formula; symmetry; system; theory; average volume per atom [Å³ per atom]; experiment
Nb2Re3; C2/m; -; HSE06 hybrid DFT; 15.7; -
β-Si3N4; -; +1% strain applied along the [0001] axis; r2SCAN meta-GGA; 10.5; unstrained Si3N4 (P63/m): volume 10.42 Å³/atom (diffraction)